Simulation summary

compound & symmetry & case & functional & remark & result & measured \\
\hline
AgMo3 & Pm-3m & - & EAM (force field) & - & longitudinal speed of sound in a polycrystal 4.811 km/s; transverse speed of sound in a polycrystal 2.252 km/s; elastic Debye temperature 290.6 K & - \\
AlBP2 & P-4m2 & at 15 GPa & PBE+D3(BJ) & doubtful: the gap is so narrow that the bands may be inverted & hole mass (harmonic mean over directions) 0.315 m_e & - \\
zinc-blende ZnSe & F-43m & -1% biaxial strain in the (111) plane & PBEsol & - & shear modulus (Hill average) 28.69 GPa; Young's modulus (Hill average) 75.73 GPa; energy relative to the unstrained cell 2.321 meV/atom; Poisson's ratio (Hill average) 0.320; longitudinal speed of sound in a polycrystal 4.458 km/s & unstrained ZnSe (F-43m): shear modulus 29.1 GPa, Young's modulus 68.9 GPa, Poisson's ratio 0.28 (polycrystal, CVD), longitudinal speed of sound 4.27 km/s (298 K) \\
KF & Fm-3m & at 10 GPa & PBEsol & - & lattice constant a 4.975 Å; density 3.133 g/cm³; mean distance to the nearest neighbour 2.488 Å; shortest distance from K to its first shell of neighbours 2.488 Å; longest distance from K to its first shell of neighbours 2.488 Å; change in volume -16.91 % & KF (carobbiite, Fm-3m) at ambient pressure: density 2.48 g/cm³; KF (rock-salt, Fm-3m) at ambient pressure: a = 5.35 Å (298 K) \\
CsCl-type YAu & - & - & r2SCAN & - & bulk modulus 95 GPa & - \\
LaIn2 & P63/mmc & on the lattice of SrIn2 & PBEsol & - & resistivity times mean free path, ρλ (along c) 13.83 10⁻¹⁶ Ω m² & - \\
TiCd & P4/nmm & biaxial ε∥ = +2%, (001) plane & rev-vdW-DF2 & - & volume 19 Å³ per atom & unstrained TiCd (P4/nmm): volume 18.88 Å³/atom (diffraction) \\
thallium antimony telluride & R-3m & - & PBEsol & - & bulk modulus 37 GPa & - \\
copper & - & - & PBE & - & volume 12 Å³ per atom & volume 11.83 Å³/atom (diffraction) \\
BeHgS2 & R3m & uniaxial strain ε = +3.6% along [0001] & PET-OMat-S (machine-learned potential) & - & volume 20 Å³ per atom & - \\
ZrGeO4 & I41/a & - & PBEsol & - & shear modulus (Hill average) 92.12 GPa; Young's modulus (Hill average) 243.0 GPa; elastic constant C11 407.0 GPa; elastic constant C12 174.5 GPa; elastic constant C13 136.8 GPa & - \\
GaAl2N3 & P3m1 & biaxial ε∥ = -1%, (0001) plane & rSCAN & - & energy relative to the unstrained cell 3.510 meV/atom; mean in-plane stress, positive in tension -5.187 GPa & - \\
diamond (carbon) & - & at 10 GPa & PBEsol & - & lattice constant a 3.529 Å; density 3.632 g/cm³; mean distance to the nearest neighbour 1.528 Å; shortest distance from C to its first shell of neighbours 1.528 Å; longest distance from C to its first shell of neighbours 1.528 Å; change in volume -2.116 % & C (diamond, Fd-3m) at ambient pressure: a = 3.56 Å, density 3.52 g/cm³ (CVD) \\
TiSiC2 & P-4m2 & biaxial ε∥ = -3%, (110) plane & PBEsol & - & shear modulus (Hill average) 66.60 GPa; Young's modulus (Hill average) 180.8 GPa; energy relative to the unstrained cell 16.23 meV/atom; mean in-plane stress, positive in tension -7.715 GPa; Poisson's ratio (Hill average) 0.358; longitudinal speed of sound in a polycrystal 9.035 km/s & - \\
RuCoSi & F-43m & - & HSE06 & - & largest spin moment on one atom 1.593 μB & - \\
ordered Hf0.25Ti0.75H2 & I4/mmm & - & TPSS & - & density of states within about 0.4 eV of the Fermi level 0.352 states/eV per atom & - \\
hcp zinc & - & uniaxial strain ε = +1.2% along [11-20] & r2SCAN & doubtful: the k-mesh, or the interpolation on it, may be too coarse & energy relative to the unstrained cell 1.086 meV/atom; uniaxial stress, positive in tension 2.160 GPa & - \\
CuAu-ordered Ga0.5Al0.5N & P-4m2 & biaxial ε∥ = +0.8%, (001) plane & PBEsol & - & elastic constant C13 149.6 GPa; elastic constant C33 258.3 GPa; elastic constant C44 161.9 GPa; energy relative to the unstrained cell 1.093 meV/atom; mean in-plane stress, positive in tension 2.045 GPa; Poisson's ratio (Hill average) 0.255 & - \\
cubic BaF2 & Fm-3m & -1.5% uniaxial strain along [110] & PBEsol & - & lowest optical phonon at the zone centre (negative if imaginary) 180.6 cm⁻¹; mean lattice thermal conductivity at 300 K 6.776 W/(m K); mean lattice thermal conductivity at 300 K with a single isotope of each element 6.793 W/(m K) & unstrained BaF2 (Fm-3m): thermal conductivity 12 W/(m K) \\
ordered Mg0.75Zn0.25O & P4/mmm & biaxial ε∥ = -1.6%, (001) plane & r2SCAN & - & calculated band gap 3.3 eV & - \\
ordered AlSb0.25P0.75 & P-43m & - & HSE06 & doubtful: it includes the strain energy of another functional's geometry & energy of mixing from AlP and AlSb in the F-43m structure 62.69 meV/atom & - \\
YAu2 & I4/mmm & - & PBEsol & - & elastic constant C13 86.31 GPa; elastic constant C33 224.9 GPa; elastic constant C44 38.98 GPa; Poisson's ratio (Hill average) 0.335; longitudinal speed of sound in a polycrystal 3.606 km/s; transverse speed of sound in a polycrystal 1.796 km/s & - \\
rutile GeO2 & P42/mnm & +3% biaxial strain in the (100) plane & PBEsol & - & bulk modulus 200 GPa & GeO2 (rutile type, P42/mnm): bulk modulus 265 GPa (K' fixed at 4, high-pressure X-ray diffraction) \\
TiNiSi & F-43m & - & TASK & - & hole mass (harmonic mean over directions) 0.918 m_e & - \\